PET-MAD-S 1.6 (machine-learned potential) predicts that scandium sesquioxide (Sc2O3) [#167] (remark: without LO-TO splitting) has a top zone-centre optical mode of 646 cm-1. In the lab, Sc2O3 (Ia-3) shows a highest zone-centre phonon of 669 cm⁻¹ (powder, Raman).
r2SCAN meta-GGA gives NaAg2PS4 [#112] an effective mass of electrons of 0.28 m0.